Calculated properties

DFT (PBEsol) predicts that the (110) face of monoclinic NiWO4 (10.6-Å-thick slab) (remark: not the ground state) has a conduction band minimum below the vacuum level of 6.86 eV.
DFT (PBEsol) predicts that NiAs-type IrSn has an enthalpy of formation of -0.22 eV per atom.
DFT (PBEsol) predicts that hexagonal Sr2LaAg6 intermetallic (space group P6/mmm, hexagonal) has an average volume per atom of 24.8 A^3/atom.
DFT (PBEsol) gives tetragonal magnesium cerium silicide Mg2CeSi2 (space group P4/mmm, tetragonal) a c33 of 168.0 GPa, a c44 of 50.09 GPa, a maximum spin magnetic moment on a single atom of 0.460 μB, a ν (Hill average) of 0.194, an isotropic aggregate VP of 5.969 km/s and a speed of sound (shear waves, polycrystal) of 3.679 km/s.
r2SCAN meta-GGA predicts that orthorhombic BiSbV2O8 (space group Pnc2, orthorhombic) (remark: doubtful: the cell and its end members may not have kept one structure) has a mixing enthalpy with respect to Pbcn BiVO4 and Pbcn SbVO4 of -5.613 meV/atom.
r²SCAN+rVV10+SOC gives the neutral selenium vacancy (V_Se) (site 1 of 5) in trigonal Ga8TeSe5S2 (space group P3m1, trigonal) (supercell size: 48 atoms, reference: pure elements) (remark: doubtful: it includes the strain energy of another functional's geometry) a formation energy E_f of 3.14 eV.
DFT (PBEsol) predicts that hexagonal HfCu2Al intermetallic (space group P6_3/mmc, hexagonal) has an average volume per atom of 14.8 A^3/atom.
vdW-DF2 gives the neutral sulfur vacancy (V_S) in trigonal HfSnS2Te2 (space group P-3m1, trigonal) (supercell size: 24 atoms, reference: pure elements) a formation energy E_f of 0.92 eV.
r2SCAN meta-GGA gives substitutional iridium on the titanium site (Ir_Ti) in AlB2-type TiB2 (1/8 substitution) an a of 3.032 Å, a unit cell dimension c of 3.219 Å, a ⟨d⟩ from the doped site to its 12 NNs of 2.409 Å and a volume change per atom of 0.351 %.
DFT-LDA predicts that the (100) surface of PtB (space group I4/mmm) (3.8 Å film) has a work function Φ of 5.26 eV.
HSEsol gives the (010) face of orthorhombic magnesium mercury sulfide MgHgS2 (space group Pmc2_1, orthorhombic) (7.0-Å-thick slab) a calculated band gap Eg of 2.62 eV.
r²SCAN+SOC predicts that substitutional silicon on the indium site (Si_In) in tetragonal copper indium telluride CuInTe2 (space group I-42d, tetragonal) (1/8 substitution) (remark: doubtful: it includes the strain energy of another functional's geometry) has a substitutional energy of 2.02 eV.
HSE06 hybrid DFT predicts that substitutional thallium on the mercury site (Tl_Hg) in zinc blende HgSe (space group F-43m, cubic) (1/16 substitution) (remark: doubtful: it includes the strain energy of another functional's geometry) has a substitutional energy of 0.42 eV.
DFT (PBEsol) gives Li2Cu6ZrTiTe8 (space group F-43m) an enthalpy of formation of -0.44 eV per atom.
r2SCAN meta-GGA gives Hf4InAlN2 (space group Amm2) an average volume per atom of 16.1 A^3/atom.
MS1 predicts that As substituting for V in alpha-V2O5 (space group Pmmn) (1 in 8) has a calculated widest band gap in the vicinity of the Fermi level of 1.746 eV and a calculated gap between the highest occupied and lowest unoccupied levels of 1.746 eV. When undoped V2O5 (orthorhombic layered (Pmmn)) is measured, the optical gap is 2.3 eV (single crystal, 300 K, transmission EELS).
BEEF-vdW gives the (100) face of orthorhombic TaRh2 intermetallic (space group Cmmm, orthorhombic) (5.8-Å-thick slab) (remark: doubtful: it includes the strain energy of another functional's geometry) a surface energy γ of 2.59 J/m^2.
DFT (PBEsol) predicts that the (001) face of orthorhombic Ti2Ru intermetallic (space group Cmcm, orthorhombic) (11.0-Å-thick slab) has a work function Φ of 4.53 eV.
r2SCAN meta-GGA gives substitutional rhenium on the silicon site (Re_Si) in tetragonal Ba3SiO5 (space group I4/mcm, tetragonal) (1/4 substitution) a M_tot per cell of 1 μB.
HSE06 hybrid DFT predicts that the (001) surface of MnGaGe (space group I4/mmm) (23.0 Å film) (remark: doubtful: it includes the strain energy of another functional's geometry) has a surface energy γ of 0.62 J/m^2.
DFT (PBEsol) gives a neutral ruthenium-on-hafnium antisite defect (Ru_Hf) in cubic HfRuRhIn intermetallic (space group F-43m, cubic) (supercell size: 32 atoms, reference: pure elements) a formation energy E_f of 3.82 eV.
MS-B86bl gives the (010) face of monoclinic gold silver bismuth selenide AuAgBiSe3 (space group P2_1/m, monoclinic) (8.2-Å-thick slab) (remark: doubtful: it includes the strain energy of another functional's geometry) a surface energy γ of 0.01 J/m^2.
r2SCAN meta-GGA predicts that Ba4Y4SbAs3 (space group Amm2) has a density of electronic states g(E) within roughly 0.4 eV on either side of the Fermi level of 1.018 states/eV per atom and a mixing enthalpy with respect to I4/mmm BaYAs and I4/mmm BaYSb of 10.50 meV/atom.
DFT (PBEsol) predicts that tetragonal Zr2TaRh intermetallic (space group P4/mmm, tetragonal) has a density of electronic states g(E) within roughly 0.4 eV on either side of the Fermi level of 0.911 states/eV per atom.
r2SCAN meta-GGA gives the neutral nitrogen vacancy (Vac_N) (next to 2 V and 4 W) in orthorhombic vanadium tungsten nitride VW3N4 (space group Pmm2, orthorhombic) (32-atom host supercell) a density of electronic states g(E) within roughly 0.4 eV on either side of the Fermi level of 0.417 states/eV per atom.
HSE06 hybrid DFT predicts that BaAuNiF6 (space group C2) has an a of 5.960 Å, a unit cell dimension c of 5.476 Å, a crystal density of 5.431 g/cm^3, a mean nearest-neighbour (NN) spacing of 2.087 Å and an average bond length from Ni to its 6 closest atoms of 2.031 Å.
SG4 predicts that the (001) face of tetragonal CuIn4 intermetallic (space group P4/nbm, tetragonal) (11.5-Å-thick slab) has a calculated band gap Eg of 0.00 eV.
WC predicts that the neutral phosphorus vacancy (V_P) in tetragonal Ga2PBi (space group I-42d, tetragonal) (supercell size: 32 atoms, reference: pure elements) (remark: doubtful: it includes the strain energy of another functional's geometry) has a formation energy E_f of 2.40 eV.
DFT (PBEsol) predicts that the neutral bromine self-interstitial (Br_i) in monoclinic Ba2CN2Br2 (space group C2/m, monoclinic) (28-atom host supercell) has a M_tot per cell of 1 μB and a maximum spin magnetic moment on a single atom of 0.146 μB.
LDA (VWN) gives rhombohedral Nb3V3CoRh intermetallic (space group R3, rhombohedral) (remark: doubtful: it includes the strain energy of another functional's geometry) a mixing enthalpy with respect to Pm-3 Nb6CoRh and Pm-3 V6CoRh of 42.54 meV/atom.
r2SCAN meta-GGA predicts that the (100) surface of Ni2GaGe2 (space group Pmmn) (6.0 Å film) has a work function Φ of 4.81 eV.
HSE06 hybrid DFT gives a (10-11) film of VB2 (about 8 Å thick, with Ta for the outermost V) a calculated band gap Eg of 0.00 eV.